Computed values

compound  symmetry  case  experiment  functional  remark  result
orthorhombic In₂GaAs₃  Imm2, #44  -  -  DFT (PBEsol)  -  average volume per atom 26.3 Å³/atom
cubic SrBi₃(111)  Pm3̄m, #221  5.8 Å film  -  DFT (PBEsol)  -  surface energy σ 0.46 J/m^2
Mg3Zn2O5  Immm  (010) surface, 8.6 Å film  -  hybrid DFT (HSE06)  -  calculated min. direct gap 3.919 eV
ε-InSe  -  free-standing 2D crystal, 3 layers  -  PBE+D3(BJ)  -  mean nearest-neighbour distance 2.661 Å; distance between the outermost atomic planes 21.98 Å; average layer-to-layer distance 8.302 Å
paraelectric SbSI  Pnma  Si substituting for Sb, 1 in 8  undoped SbSI (Pnma): band gap = 1.88 eV  r2SCAN0  -  calculated width of the largest electronic gap close to E_F 2.711 eV; calculated energy separation between the highest filled and lowest empty states 2.711 eV; net μ_spin per cell 1 μ_B; largest local magnetic moment (spin contribution) 0.281 μ_B
trigonal ordered In₀.₇₅Ga₀.₂₅Sb  P3m1, #156  -  -  DFT (PBEsol)  -  DOS near E_F (about ±0.4 eV) 0.054 states/eV per atom
orthorhombic HfTiVN₃(010)  Imm2, #44  4.4 Å film  -  PET-OMat-S (machine-learned potential)  -  surface energy σ 1.14 J/m^2
rhombohedral Y₂Ni₂BiSb(112̄0)  R3m, #160  4.5 Å film  -  DFT (PBEsol)  -  VBM depth below vacuum 3.51 eV
L11 PtPd  R-3m  (11-20) surface, 7.0 Å film  -  DFT (PBE)  -  mean nearest-neighbour distance 2.673 Å; vertical distance between the film's topmost and bottommost nuclei 5.507 Å; separation of the closest pair of atoms 2.604 Å
2H-SnS2  P-3m1  sheet, 2 layers  -  revPBE+D3(BJ)  -  conduction-band effective mass 0.41 mₑ
orthorhombic WTiIr₂O₈  Immm, #71  -  -  PET-OMat-S (machine-learned potential)  without LO-TO splitting  top zone-centre optical mode 754 1/cm
NbSn3S8  -  sheet  -  DFT (PBEsol)  -  mean nearest-neighbour distance 2.515 Å; distance between the outermost atomic planes 2.959 Å; lattice parameter along the a axis 7.276 Å; mean interatomic distance between tin and its 6 nearest neighbouring atoms 2.580 Å; mean interatomic distance between niobium and its 6 nearest neighbouring atoms 2.477 Å
monoclinic HfTiS₂Se₂  Pm, #6  neutral Se-on-S antisite (Se_{S}) (next to 2 Hf and 1 Ti), 24-atom cell  -  PBE+D3(BJ)  doubtful  DOS near E_F (about ±0.4 eV) 0.208 states/eV per atom
CSi3  R3m  -  -  DFT (PBEsol)  -  DOS near E_F (about ±0.2 eV) 0.223 states/eV per atom; average v_F 8.080 10⁵ m/s
orthorhombic TiGeO₄  Cmmm, #65  -  -  MACE-MPA-0 (machine-learned potential)  -  average volume per atom 10.2 Å³/atom
MoSSe  P-3m1  -  -  rev-vdW-DF2  doubtful: it includes the strain energy of another functional's geometry  formation energy from the elements -0.85 eV atom⁻¹